{"compound": "orthorhombic PtSi", "space_group": "Pnma", "system": "-2.4% biaxial strain in the (001) plane", "lab value": "unstrained PtSi (Pnma): volume = 14.79 Å³/atom (diffraction)", "method": "PET-OMat-S (machine-learned potential)", "volume [Å^3/atom]": 14.9}
{"compound": "SrGa2Al2", "space_group": "Imm2, No. 44", "method": "DFT-PBEsol", "volume [Å^3/atom]": 21.3}
{"compound": "AlIn2Ga3As6", "space_group": "Cm", "method": "DFT-PBE", "volume [Å^3/atom]": 25.9}
{"compound": "Ca3Ga", "space_group": "Fm-3m, No. 225", "system": "at 4 GPa", "method": "DFT-PBEsol", "volume [Å^3/atom]": 25.7}
{"compound": "HfNbSe4", "space_group": "C2/m, No. 12", "method": "PBE+D3(BJ)", "volume [Å^3/atom]": 22.2}
{"compound": "ordered Sc0.5Al0.5N", "space_group": "R-3m, No. 166", "system": "+1% uniaxial strain along [11-20]", "method": "PET-OMat-S (machine-learned potential)", "volume [Å^3/atom]": 10.0}
{"compound": "trigonal K2GeF6", "system": "-1.5% uniaxial strain along [0001]", "lab value": "unstrained K2GeF6 (P-3m1): volume = 14.13 Å³/atom (diffraction)", "method": "DFT-PBEsol", "volume [Å^3/atom]": 14.0}
{"compound": "ordered Cd0.25Mg0.75O", "space_group": "P-4m2, No. 115", "method": "DFT-PBE", "volume [Å^3/atom]": 13.3}
{"compound": "Fe", "space_group": "I4/mmm", "system": "+1.6% uniaxial strain along [100]", "lab value": "unstrained Fe (Im-3m): volume = 11.78 Å³/atom (298 K, diffraction)", "method": "MEAM (force field)", "volume [Å^3/atom]": 11.8}
{"compound": "BaTi2SnO6", "space_group": "R32, No. 155", "system": "at 6 GPa", "method": "PET-OMat-S (machine-learned potential)", "volume [Å^3/atom]": 12.3}
{"compound": "Mo3InTe3", "space_group": "P6_3/m, No. 176", "method": "DFT-r2SCAN", "volume [Å^3/atom]": 26.2}
{"compound": "TlCl", "space_group": "Cmcm", "system": "+0.5% biaxial strain in the (100) plane", "lab value": "unstrained TlCl (Pm-3m): volume = 29.68 Å³/atom (diffraction)", "method": "PET-OMat-S (machine-learned potential)", "volume [Å^3/atom]": 33.7}
{"compound": "Sc4InB2N7", "space_group": "Cm, No. 8", "system": "-1% biaxial strain in the (001) plane", "method": "SevenNet-0 (machine-learned potential)", "volume [Å^3/atom]": 11.9}
{"compound": "YSc7N8", "space_group": "P2/m, No. 10", "method": "DFT-PBEsol", "volume [Å^3/atom]": 11.5}
{"compound": "ordered Cd0.5Zn0.5Te", "space_group": "P3m1, No. 156", "method": "Stillinger-Weber (force field)", "volume [Å^3/atom]": 31.0}
{"compound": "ordered Ba1.5Sr1.5SnS", "space_group": "P-4m2, No. 115", "method": "PET-OMat-S (machine-learned potential)", "volume [Å^3/atom]": 40.3}
{"compound": "La2YLuO6", "space_group": "Pm, No. 6", "system": "-1% uniaxial strain along [001]", "method": "DFT-PBE", "volume [Å^3/atom]": 15.1}
{"compound": "PbZrO3", "space_group": "P4mm, No. 99", "lab value": "PbZrO3 (Pbam): volume = 14.27 Å³/atom (100 K, diffraction)", "method": "DFT-r2SCAN", "volume [Å^3/atom]": 14.6}
{"compound": "Li4In2GaSb", "space_group": "R-3m, No. 166", "method": "AM05", "volume [Å^3/atom]": 18.5}
{"compound": "Pt2In3", "space_group": "P-3m1, No. 164", "method": "PET-MAD-S 1.6 (machine-learned potential)", "volume [Å^3/atom]": 20.1}
{"compound": "Rh2NiCu", "space_group": "Cm, No. 8", "system": "-1.5% uniaxial strain along [100]", "method": "PET-OMat-S (machine-learned potential)", "volume [Å^3/atom]": 12.8}
{"compound": "HfVMo2", "space_group": "P2/m, No. 10", "method": "DFT-r2SCAN", "volume [Å^3/atom]": 16.3}
{"compound": "CSi5", "space_group": "P3m1, No. 156", "method": "GFN1-xTB (tight binding)", "volume [Å^3/atom]": 18.3}
{"compound": "cubic perovskite KMgF3", "space_group": "Pm-3m, No. 221", "lab value": "volume = 12.70 Å³/atom (diffraction)", "method": "DFT-PBE", "volume [Å^3/atom]": 13.3}
{"compound": "SnS2", "space_group": "P4_2/nmc, No. 137", "method": "LDA+SOC", "volume [Å^3/atom]": 24.0}
{"compound": "Li2NaPb", "space_group": "Fm-3m, No. 225", "method": "DFT-r2SCAN", "volume [Å^3/atom]": 21.3}
{"compound": "MgSnSeTe", "space_group": "P4/mmm, No. 123", "system": "-1.5% uniaxial strain along [110]", "method": "DFT-PBE", "volume [Å^3/atom]": 27.0}
{"compound": "Ti2S3Te", "space_group": "R-3m", "method": "SevenNet-l3i5 (machine-learned potential)", "volume [Å^3/atom]": 21.7}
{"compound": "SnSi4CGe4", "space_group": "R3m, No. 160", "system": "at 3 GPa", "method": "GFN1-xTB (tight binding)", "volume [Å^3/atom]": 20.7}
{"compound": "ScBi2AlO6", "space_group": "R3, No. 146", "method": "PET-OMat-S (machine-learned potential)", "volume [Å^3/atom]": 12.7}
{"compound": "NiAl2", "space_group": "P-3m1", "method": "MS2", "volume [Å^3/atom]": 13.4}
{"compound": "TiO2", "space_group": "Pnma, No. 62", "lab value": "TiO2 (P42/mnm): volume = 10.39 Å³/atom (diffraction)", "method": "PET-OMat-S (machine-learned potential)", "volume [Å^3/atom]": 17.1}